When monoclinic Pd4Au3Ag intermetallic (space group C2/m, no. 12) is calculated with DFT (LDA), the DOS near EF (about ±0.2 eV) is 0.633 states/eV per atom.

When hexagonal hafnium titanate (HfTiO4) (space group P63, no. 173) (on the lattice of GeTiO4) is calculated with GLLB-SC, the calculated Eg (direct) is 7.317 eV.

When α-quartz silica (-0.5% biaxial strain in the (0001) plane) is calculated with DFT-PBE (remark: doubtful: the differences between the cells may be largely numerical noise or rounding), the mh* (harmonic average over directions) is 3.323 m₀.

We ran DFT-PBEsol on a nanosheet of SnSSe (+3% biaxial strain in its plane) and found that its calculated bandgap energy is 1.1 eV.

We ran DFT (LDA) on WC-type vanadium nitride (space group P-6m2, no. 187) and found that its average volume per atom is 8 Å^3/atom. As measured, VN (Fm-3m) has a volume of 8.82 Å³/atom (293 K, diffraction).

We ran HSE06@PBE on tetragonal strontium lead tin oxide (SrPbSn2O6) (space group P4/mmm, no. 123) and found that its calculated bandgap energy is 2.8 eV.

When LaLuAl2O6 (space group R32) is calculated with DFT-PBE, the mh* (harmonic average over directions) is 0.945 m₀.

When SnGe3 (space group P3m1) (+1.6% biaxial strain in the (0001) plane, other dimensions held) is calculated with DFT (r2SCAN), the calculated bandgap energy is 0.0 eV.

We ran HSE06@PBE on a nanosheet of molybdenum tungsten telluride (MoWTe4) (+1.5% biaxial strain in its plane) and found that its electron affinity χ is 3.4 eV.

When rhombohedral Ge3Ga2S6 (space group R3m, no. 160) is calculated with DFT (LDA), the DOS near EF (about ±0.4 eV) is 0.214 states/eV per atom.

We ran DFT-PBEsol on monoclinic Cs3BrI2 (space group C2/m, no. 12) (at 1.5 GPa) and found that its average volume per atom is 40 Å^3/atom.

We ran Stillinger-Weber (force field) on trigonal Zn3SSeTe (space group P3m1, no. 156) and found that its bulk modulus B is 93 GPa.

We ran DFT-PBEsol on tetragonal nickel hydride (NiH) (space group P42/mmc, no. 131) and found that its DOS near EF (about ±0.2 eV) is 0.462 states/eV per atom and its ⟨vF⟩ is 3.479 10⁵ m/s.

When orthorhombic lead zirconate (PbZrO3) (space group Amm2, no. 38) is calculated with DFT (LDA) (remark: doubtful: it includes the strain energy of another functional's geometry), the E_f is -2.8 eV atom⁻¹.

When InAlB2N4 (space group P3m1) is calculated with GW (G₀W₀@PBE), the calculated Eg (direct) is 1.828 eV.

We ran optB88-vdW on CsNbF6 (space group R-3) (-1% uniaxial strain along [0001]) and found that its calculated bandgap energy is 5.3 eV.

When rhombohedral titanium bismuth oxide (TiBiO3) (space group R-3, no. 148) is calculated with SevenNet-0+D3(BJ) (machine-learned potential) (remark: doubtful: it relaxed to a cell whose proportions differ from the given one's by over 8%), the average volume per atom is 15 Å^3/atom.

When orthorhombic niobium pentoxide (Nb2O5) (space group Pmm2, no. 25) is calculated with MACE-MPA-0 (machine-learned potential), the average volume per atom is 13 Å^3/atom. In the lab, Nb2O5 (C2/c) shows a volume of 11.91 Å³/atom (diffraction).

When chromite (FeCr2O4) (+2% biaxial strain in the (001) plane) is calculated with DFT-PBEsol (remark: doubtful), the DOS near EF (about ±0.4 eV) is 0.453 states/eV per atom and the spin polarization ratio near the Fermi energy is 88.62 %.

We ran PET-OMat-S (machine-learned potential) on orthorhombic scandium vanadium hydride (ScVH2) (space group Pmmm, no. 47) and found that its average volume per atom is 10 Å^3/atom.

When MgPt (space group P213) is calculated with EAM (force field), the average volume per atom is 18 Å^3/atom.

We ran MACE-MPA-0 (machine-learned potential) on cubic titanium orthosilicate (TiSiO4) (space group F-43m, no. 216) and found that its GH is 26.73 GPa, its Young's modulus (Voigt–Reuss–Hill average) is 73.93 GPa, its second-order elastic constant C11 is 127.2 GPa, its second-order elastic constant C12 is 94.16 GPa, its second-order elastic constant C44 is 36.92 GPa and its Voigt-Reuss-Hill Poisson ratio ν_VRH is 0.383.

We ran DFT-PBE on Cu3Au-type NbIr3 and found that its second-order elastic constant C44 is 248.7 GPa, its Voigt-Reuss-Hill Poisson ratio ν_VRH is 0.242, its vL (polycrystal) is 5.639 km/s, its transverse sound velocity vt of the polycrystalline aggregate is 3.289 km/s and its θD from the mean sound velocity is 439.6 K.

When orthorhombic Zr2CoNiIn intermetallic (space group Cmmm, no. 65) (+0.75% biaxial strain in the (001) plane) is calculated with DFT-PBEsol, the DOS near EF (about ±0.2 eV) is 0.669 states/eV per atom, the energy relative to the unstrained structure is 0.988 meV/atom and the average in-plane normal stress (+ tensile, − compressive) is 1.488 GPa.

We ran DFT-PBE on Pb2TiTaO6 (space group P4/mmm) and found that its softest optical mode frequency at q = 0 (negative if unstable) is 39.64 cm-1.

We ran HSE06@PBE on tetragonal GeSiO4 (space group P-421m, no. 113) (+2.4% biaxial strain in the (001) plane) and found that its calculated Eg (direct) is 4.692 eV.

When rhombohedral Mg2TiGeO6 (space group R3, no. 146) (+1.6% uniaxial strain along [0001]) is calculated with DFT-PBEsol, the calculated bandgap energy is 3.2 eV.

We ran PBEsol+D3(BJ) on RbBr (space group Pm-3m) (+2% biaxial strain in the (001) plane, other dimensions held) (remark: without LO-TO splitting) and found that its highest phonon wavenumber at q = 0 (without LO–TO splitting) is 82 cm-1. In the lab, RbBr (Fm-3m) shows a highest zone-centre phonon of 88 cm⁻¹ (film, far-infrared transmission).

When a nanosheet of BiSbTe2Se is calculated with hybrid DFT (HSE06) (remark: doubtful), the electron affinity χ is 4.8 eV.

When monoclinic CTe3Se (space group Cm, no. 8) (on the lattice of CTe3S) is calculated with rev-vdW-DF2, the DOS near EF (about ±0.2 eV) is 0.287 states/eV per atom.

When monoclinic PtPdNi2 intermetallic (space group C2/m, no. 12) (+2% uniaxial strain along [100], other dimensions held) is calculated with SevenNet-l3i5 (machine-learned potential), the energy relative to the unstrained structure is 4.863 meV/atom and the σ (uniaxial, tension positive) is 5.601 GPa.

When t-tellurium (+1.5% biaxial strain in the (0001) plane) is calculated with PBEsol+D3, the average volume per atom is 32 Å^3/atom. Experimentally, unstrained Te (P3121) has a volume of 34.00 Å³/atom (diffraction).